Computed values

Crystal; Space group; Case; Theory; Remark; Result; expt.
Ca3CdSe4; Pm-3m; (210) facet; r2SCAN+rVV10; -; surface energy per unit area 0.78 J/m²; -
O4Rb2Zn3; C2/c; (221) facet; r2SCAN; -; surface energy per unit area 0.56 J/m²; -
O6SnZr2; P42/mnm; Sc_Zr; r2SCAN, against HSE06's band edges; -; "dopant acceptor level above the VBM 0.66 eV; deepest defect level measured from the nearest band edge 0.66 eV"; -
Fe8Hg3Mn2; P-4m2; -; r2SCAN; the magnetic order is undecided; "largest atomic magnetic moment 3.74 μB; μ_0M_s 0.00 T; abs(P(E_F)) 0.00 %; energetic preference for ferromagnetism over the lowest-lying alternative ordering -1 meV per magnetic atom"; -
Al4BiSb3; I-42m; -; r2SCAN; -; compression modulus 53 GPa; -
Ac3AsSe3; R3c; (13-41) facet; r2SCAN; -; surface energy per unit area 0.82 J/m²; -
B6CuNa5Nd4O18; Cm; -; r2SCAN; -; "density 4.50 g/cm^3; energy relative to competing phases 17 meV per atom"; -
NiTi11O24; Pmmm; -; r2SCAN+U; -; total magnetic moment per atom 0.00 μ_B/atom; -
Cu4Nb5Pb5; Cmmm; -; r2SCAN+U; -; "density 10.20 g/cm^3; D(E_F) 0.48 per eV per atom"; -
Ca3CdO4; Pm-3m; -; G0W0 with spin-orbit coupling; -; calculated bandgap 3.00 eV; -
sulvanite copper niobium sulfide; -; start: r²SCAN, carriers: holes; G0W0@r2SCAN, with spin-orbit coupling where it matters, at 300 K; -; valence-band density of states mass from G₀W₀ 1.26 m_0; -
Ge10Si9W10; C2/m; -; r2SCAN; -; "G 142 GPa; elastic modulus (E) 343 GPa"; -
half-Heusler CoHfSb; F-43m; (331) facet, without spin polarization; r2SCAN+rVV10; may be polar; surface energy per unit area 2.33 J/m²; -
AlAsBe2GaSbTe2; P21; -; G0W0@r2SCAN (with r2SCAN's spin-orbit coupling added); -; "calculated G0W0+SOC direct band gap 2.10 eV; calculated minimum direct gap minus fundamental gap from G0W0 with spin-orbit coupling 0.00 eV"; -
Mo6N7; Fm-3m; -; r2SCAN; -; total magnetic moment per atom 0.00 μ_B/atom; -
K7LiSi8; Pa-3; -; the study of doping limits (r2SCAN, against HSE06's band edges); -; n-type Fermi-level pinning position below the conduction band edge -0.01 eV; -
aluminum arsenate (AlAsO4); I41md; -; r2SCAN; -; cell volume per atom 9.0 Å³ per atom; AlAsO4 (P3121): volume = 13.66 Å³/atom (diffraction)
MgZn3Se4; I-42m; (001) surface; r2SCAN; -; surface energy per unit area 0.57 J/m²; -
AlNOZn; P41; -; r2SCAN; -; total magnetic moment per atom 0.00 μ_B/atom; -
NbSiZr; I4/mmm; -; r2SCAN; -; total magnetic moment per atom 0.00 μ_B/atom; -
alpha-quartz SiO2; P3121; -; r2SCAN; -; "G 44 GPa; elastic modulus (E) 96 GPa"; shear modulus = 45 GPa (quartz, isotropic polycrystalline average), Young's modulus = 95.6 GPa (single crystal, Hill average of measured single-crystal constants)
Ca24HgO32Sn3; Pm-3m; -; r2SCANh; -; "calculated energy gap including spin-orbit interaction 1.98 eV; density 3.92 g/cm^3; energy relative to competing phases 38 meV per atom"; -
dolomite-type B2O6SnSr; -; -; r2SCAN+rVV10; -; "density 4.56 g/cm^3; energy relative to competing phases -5 meV per atom; E_coh 6.19 eV/atom"; -
CdTe2Zn; I-42d; -; HSE06; -; calculated bandgap 1.81 eV; -
Se2S7; P31; As on Se's site; the study of a defect (r2SCAN+rVV10, against HSE06's band edges); -; defect formation energy at mid-gap under the most favorable growth conditions 1.05 eV; -
S6SiW2; P2; -; HSE06; -; calculated bandgap 2.23 eV; -
MoCoGe; F-43m; (110) surface; r2SCAN; -; surface energy per unit area 1.79 J/m²; -
CdCu3In3MgS16Si4; Pc; -; r2SCAN; -; "G 21 GPa; elastic modulus (E) 54 GPa"; -
N8O2Ti9; P-1; -; r2SCAN; -; total magnetic moment per atom 0.00 μ_B/atom; -
CaRh(OH)Te2; R3m; -; r2SCAN+rVV10; -; formation enthalpy -1.31 eV/atom; -
BaHf3S18Sb3ScTa2; P321; -; r2SCAN; -; formation enthalpy -1.29 eV/atom; -
Al2N2O2Si; P4122; -; r2SCAN; -; total magnetic moment per atom 0.00 μ_B/atom; -